{"compound": "GeSb2Se4", "space_group": "R-3m", "system": "-0.75% uniaxial strain along [0001]", "method": "rVV10", "remark": "without LO-TO splitting", "highest zone-center phonon frequency [cm⁻¹]": 192}
{"compound": "Ga2AlAs2P", "space_group": "Cm", "method": "GGA-PBEsol", "mean electron effective mass [electron masses]": 0.15}
{"compound": "Hf2BSe", "space_group": "R3m", "system": "with the lattice vectors of Hf2CSe", "method": "r²SCAN", "resistivity from phonons at 300 K (in the basal plane) [μΩ cm]": 22.63, "resistivity from phonons at 300 K (along c) [μΩ cm]": 68.93, "electron-phonon coupling constant λ": 0.385, "electrons' mean free path at 300 K [nm]": 5.741}
{"compound": "Cu2ZnSnS4", "space_group": "I-42m", "method": "GGA-PBEsol", "volume [Å³ per atom]": 19.4, "measured": "Cu2ZnSnS4 (I-4): volume 20.02 Å³/atom (293 K, diffraction)"}